Computed values

According to GGA-PBEsol, HgPbO3 (R32, no. 155) (-2% biaxial strain in the (0001) plane) (remark: doubtful) has an average DOS within approximately ±0.2 eV of the Fermi level of 0.176 states/eV per atom.
At the r²SCAN level, HfSn2SiO8 (Pmmm, no. 47) (-2% biaxial strain in the (001) plane) shows a maximum distance from Hf to its first-shell neighbors of 2.019 angstrom and a lattice strain Δd/d0 of the (001) planes of 0.687 %.
At the HSE06@PBE level, OsSnO (Pmn21, no. 31) (remark: doubtful: the step to a band edge, which was taken from another method's bands, may not hold here) shows a calculated Eg (direct) of 1.383 eV.
At the WC level, MgGeN2 (P3m1, no. 156) (-1.5% uniaxial strain along [0001]) shows a calculated Eg (direct) of 0.280 eV. Experimentally, MgGeN2 (Pna21) has a band gap of 4.28 eV (film, optical transmittance).
According to GGA-PBEsol, Li2ScBiS4 (C2/m, no. 12) (remark: doubtful) has a conduction-band effective mass of 0.89 m_0.
At the revPBE level, a freestanding sheet of GeS (+2.4% biaxial strain in its plane) shows a conduction band minimum below the vacuum level of 3.06 eV.
At the PET-OMAD-S (machine-learned potential) level, MgAg5Cd4 (P4/mmm, no. 123) (-3% biaxial strain in the (110) plane) shows an atomic volume of 17.3 Å³/atom.
According to HSE06@PBE, scheelite SrWO4 (I41/a) (at 7.5 GPa) has a calculated band gap Eg of 6.34 eV.
At the AM05 level, CaSrZr2O6 (P4/mmm, no. 123) shows a calculated band gap Eg of 3.30 eV.
According to GGA-PBE, Rb2TaNbO6 (Fm-3m) has a calculated band gap Eg of 1.70 eV.
According to GGA-PBE, Al4PAs2Sb (Cm) has a calculated band gap Eg of 0.90 eV.
According to DFT-LDA, Se (Pm-3m, no. 221) has an average DOS within approximately ±0.2 eV of the Fermi level of 0.466 states/eV per atom and an average vF of 16.66 10⁵ m/s.
According to GGA-PBE, InGa3As4 (P3m1) has an atomic volume of 25.2 Å³/atom.
According to PET-MAD-S 1.6+D3(BJ) (machine-learned potential), BeHg3Zn2Se6 (Cm, no. 8) has an incompressibility of 56 GPa.
According to GGA-PBE, Nb2WVO8 (C2/m, no. 12) (+1.6% biaxial strain in the (100) plane, other dimensions held) (remark: not the ground state) has a net magnetic moment μ of 0.20 μB/atom.
According to GGA-PBEsol, Fe2Si (P63/mmc, no. 194) (at 3 GPa) has a lattice parameter a of 3.952 angstrom, a lattice parameter c of 4.802 angstrom, a theoretical density of 7.145 g cm⁻³, a mean NN distance of 2.322 angstrom, a shortest bond length from Si to its first coordination sphere of 2.282 angstrom and a maximum distance from Si to its first-shell neighbors of 2.578 angstrom. Experiment gives Fe2Si (phase not stated) at ambient pressure a density of 7 g/cm³.